As2Sb2S3 in R-3m, No. 166
functional: rVV10
electronic DOS in a window of about ±0.2 eV centered on the Fermi energy: 0.160 states/eV per atom

InAl3Sb2As2 in Cm
functional: HSE06
calculated VBM–CBM gap: 0.65 eV

Hg4SiGe3Te4 in P3m1, -2.25% biaxial strain in the (0001) plane
functional: HSE06
remark: doubtful
elastic strain energy: 3.160 meV per atom

WSnSe3Te in P3m1
functional: rVV10
density: 7.368 g cm⁻³
average nearest-neighbor distance ⟨dNN⟩: 2.827 angstrom
unit-cell parameter a: 3.479 angstrom
lattice constant c: 28.68 angstrom
average nearest-neighbor distance at the 6-coordinate Sn site: 3.057 angstrom

NaLiGa2Se4 in I-4
functional: DD-RSH-CAM
calculated lowest direct band-gap energy E_dir: 3.674 eV

Nb6TiPt in Pm-3
functional: PBEsol
remark: doubtful: the average over energy may be far from the value at the Fermi level itself, and can even change the other way
electronic DOS in a window of about ±0.2 eV centered on the Fermi energy: 1.383 states/eV per atom

PtMn3C in P-4m2, No. 115
functional: PBEsol
speed of sound (shear waves, polycrystal): 3.191 km/s
Debye temperature from elastic wave velocities: 470.6 K

SnPt2Rh in P4/mmm, No. 123
functional: r2SCAN
remark: without LO-TO splitting
highest Γ-point phonon frequency: 200 1/cm

PbCdF6 in R-3, No. 148
functional: HSE06
remark: doubtful: it includes the strain energy of another functional's geometry
enthalpy of formation: -2.11 eV/atom

A15 PtNb3
functional: LAK
V/N: 17.9 Å³ per atom
experiment: volume = 17.16 Å³/atom (diffraction)

NiFeHf4 in P4/mmm, No. 123, on the lattice of Ti4FeNi
functional: r2SCAN
lowest zone-center optical phonon frequency (negative if imaginary): 69.04 1/cm

BeKSb in P63/mmc, No. 194
functional: PBEsol
remark: doubtful
ε(0): 10.6

ZnMgNa2SbAs in Pmm2, No. 25
functional: PET-OMAD-S (machine-learned potential)
V/N: 23.8 Å³ per atom

Ga5P2As2Sb in R3m, No. 160, on the lattice of In5P2As2Sb
functional: PBEsol
remark: without LO-TO splitting
highest Γ-point phonon frequency: 276 1/cm

Cd2Hg2MgS5 in Imm2, No. 44
functional: r²SCAN-L
enthalpy of formation: -0.69 eV/atom

AuCo2MnN in P4/mmm, No. 123
functional: HSE06
V/N: 12.2 Å³ per atom

CrCuO2 in Cmcm, No. 63, +3% uniaxial strain along [100], other dimensions held
functional: PET-OMat-S (machine-learned potential)
remark: doubtful
elastic strain energy: 6.729 meV per atom
σ (uniaxial, tension positive): 6.357 GPa

CaCu2GeS2Te2 in Fmm2, No. 42
functional: HISS
electron effective mass m*: 0.52 m0

In5Au in P4/mmm, No. 123
functional: r2SCAN
enthalpy of formation: -0.05 eV/atom

Ta2VMnCo2 in C2/m
functional: r2SCAN
remark: doubtful
average nearest-neighbor distance at the 12-coordinate Mn site: 2.632 angstrom

ZnInAlTe4 in I-4
functional: HSE06
enthalpy of formation: -0.56 eV/atom

HfCa2OS3 in Immm, No. 71
functional: HSE06
density: 4.183 g cm⁻³
average nearest-neighbor distance ⟨dNN⟩: 2.434 angstrom
unit-cell parameter a: 3.999 angstrom
unit-cell parameter b: 4.911 angstrom
lattice constant c: 14.99 angstrom
average nearest-neighbor distance at the 9-coordinate Ca site: 3.114 angstrom

RbICl2 in P63/mmc
functional: PBEsol+D3(BJ)
electron effective mass m*: 0.84 m0

Al2Ti6As in P-62m, No. 189
functional: LDA
electronic DOS in a window of about ±0.2 eV centered on the Fermi energy: 0.871 states/eV per atom

ZnGaInO4 in Imma, No. 74
functional: PBEsol
remark: without LO-TO splitting
highest Γ-point phonon frequency: 625 1/cm

Hf2ZrMoC4 in Pmmm
functional: PBEsol
enthalpy of formation: -0.72 eV/atom

GaAuTi in F-43m, No. 216
functional: PBEsol
remark: doubtful
mean clamped-ion dielectric constant: 24.54
average lattice thermal conductivity at 300 K: 23.67 W/(m·K)
directionally averaged lattice thermal conductivity at 300 K without isotope scattering: 23.86 W/(m·K)
static refractive index n(0) averaged over directions: 4.954

CdLiTeI in R3m, No. 160, on the lattice of LiMgTeI
functional: mTASK
calculated VBM–CBM gap: 2.89 eV

Ni2LuYSb2 in P-4m2, No. 115
functional: r2SCAN
V/N: 20.6 Å³ per atom

WTiB2 in Amm2, No. 38
functional: r2SCAN
V/N: 10.2 Å³ per atom

Al4AuCu3 in P4/mmm, No. 123
functional: r2SCAN
density: 7.476 g cm⁻³
average nearest-neighbor distance ⟨dNN⟩: 2.595 angstrom
unit-cell parameter a: 2.915 angstrom
lattice constant c: 12.95 angstrom
average nearest-neighbor distance at the 8-coordinate Cu site: 2.570 angstrom

Re2Fe2TiSc in Imm2, No. 44
functional: HSE06
remark: doubtful: it includes the strain energy of another functional's geometry
mixing enthalpy with respect to F-43m ScTiFe4 and F-43m ScTiRe4: 34.00 meV per atom